Compound, Space group, Case, Method, Remark, Result, observed
HoMgO3, Pnma, -, r2SCAN, -, volume per atom 11.4 A^3/atom, -
germanium telluride (GeTe), P63mc, -, HSE06+D3, without LO-TO splitting, highest-frequency Γ mode without LO–TO splitting 238 1/cm, "GeTe (rhombohedral, R3m): highest zone-centre phonon = 140 cm⁻¹ (A1 mode, Raman)"
SrZr4(AsO4)6, R-3, -, G0W0 from r2SCAN, -, "minimum direct gap from r²SCAN-based G₀W₀ 7.59 eV; ΔEg (direct minus fundamental, G0W0 from r²SCAN) 0.01 eV", -
In2TeSe2, Cm, -, r2SCAN+rVV10, -, mh* along the heaviest direction 16.433 m0; energy separation to the next band at the valence band maximum 0.02 eV; average in-plane hole effective mass 1.06 m0, -
Sr3In2P4, Pnnm, -, r2SCAN, -, low-frequency dielectric constant 15.8, -
K3AuSe2, R-3c, -, r2SCAN+rVV10, -, volume per atom 34.0 A^3/atom, volume = 34.49 Å³/atom (diffraction)
NaHgBi2, P4/mmm, -, r2SCAN+rVV10, -, density 9.53 g/cm³; energy above the convex hull of competing phases 68 meV/atom; cohesive energy (E_coh) 1.88 eV/atom; N(EF) 0.51 per eV per atom, -
Rh2Be, I4/mmm, -, r2SCAN with the coupling to phonons, -, r2SCAN Sommerfeld coefficient 11.22 mJ/(mol K²), -
HfBeB, I41md, -, anisotropic Eliashberg theory in PBEsol, -, critical temperature within the anisotropic Migdal–Eliashberg formalism 1.2 K, -
lithium beryllium phosphate (LiBePO4), Pna21, -, r2SCAN+rVV10, -, volume per atom 9.8 A^3/atom, -
Hf3Ta4Pd, P4/mmm, -, r2SCAN, -, formation enthalpy -0.14 eV/atom, -
LiMgPO4, Pna21, -, r2SCAN+rVV10, without LO-TO splitting, highest-frequency Γ mode without LO–TO splitting 1159 1/cm, -
Ti2Be2AlGe, P-6m2, -, r2SCAN, -, density 4.46 g/cm³; energy above the convex hull of competing phases 99 meV/atom; cohesive energy (E_coh) 4.45 eV/atom; N(EF) 0.32 per eV per atom, -
BaGaSiH, P3m1, -, r2SCAN+rVV10, -, density 4.79 g/cm³; energy above the convex hull of competing phases -16 meV/atom; cohesive energy (E_coh) 3.65 eV/atom, -
mercuric chromate (HgCrO4), P21/c, -, r2SCAN+rVV10, -, magnetic moment per atom 0.00 μB per atom, -
Mg3SbN, Pm-3m, temperature: 300, Boltzmann equation in r2SCAN+rVV10, -, "average lattice thermal conductivity at 300 K (r2SCAN+rVV10) 9.15 W/mK; 300 K lattice thermal conductivity (LTC) in the lowest-κ direction from r2SCAN Boltzmann transport calculations 9.15 W/mK; ratio of maximum to minimum directional lattice thermal conductivity at 300 K from the Boltzmann transport equation with the r2SCAN functional 1.00; ⟨Γ/ω⟩ (phonon BTE, r2SCAN, 300 K) 1.4 %; fraction of the phonon thermal conductivity carried by interband tunneling at 300 K (r2SCAN BTE) 3 %", -